1. MnRb2I5Br in #107: DFT-r2SCAN (remark: without LO-TO splitting) maximum zone-center phonon frequency (no LO-TO splitting) 239 cm-1
2. CoLu2MgO6 in #148: DFT-r2SCAN lowest q = 0 optical phonon frequency ν_opt (minus sign if imaginary) 90.96 cm-1
3. Ba3Y4O9 in R3: DFT-PBEsol average high-frequency dielectric constant 4.269, static refractive index n(0) averaged over directions 2.066, birefringence Δn (n_e − n_o) 0.016
4. CdAg2SiSSe3 in #8, +1% biaxial strain in the (001) plane: HSE12 (remark: without LO-TO splitting) maximum zone-center phonon frequency (no LO-TO splitting) 483 cm-1
5. Ti3Au in P4/mmm, +1% biaxial strain in the (001) plane: EAM (force field) (remark: doubtful: it relaxed to a cell whose proportions differ from the given one's by over 8%) volume 18.1 Å3/atom; vs experimental value: unstrained Ti3Au (Pm-3m): volume 17.83 Å³/atom (diffraction)
6. W3Nb in #71, at 6 GPa: DFT-r2SCAN (remark: without LO-TO splitting) maximum zone-center phonon frequency (no LO-TO splitting) 273 cm-1
7. GaMnGe in #129, -3.6% biaxial strain in the (100) plane, other dimensions held: HISS magnetic moment 1.27 μB per atom; vs experimental value: unstrained GaMnGe (P4/nmm): net moment 0.553 μB/atom (at 4.2 K, from the saturation magnetisation)
8. NiCu2Y6Mg3 in #65, +0.5% biaxial strain in the (010) plane: DFT-r2SCAN lattice parameter along the a axis 4.944 angstrom, lattice parameter b 14.68 angstrom, c-axis length 8.019 angstrom, theoretical density 4.519 g/cc, average nearest-neighbor distance 3.047 angstrom, minimum first-shell distance around Ni 2.918 angstrom
9. Be3Zn3S5Se in P3m1: DFT-PBEsol (remark: without LO-TO splitting) maximum zone-center phonon frequency (no LO-TO splitting) 621 cm-1
10. Cs3Na3As2 in R-3m: DFT-HSE06 volume 41.0 Å3/atom
11. Ba4P2FBr in #10: r2SCAN+D4 (remark: doubtful) average high-frequency dielectric constant 5.275, static refractive index n(0) averaged over directions 2.297
12. Sr2H3Br in P-3m1: SOGGA static ε_r 10.7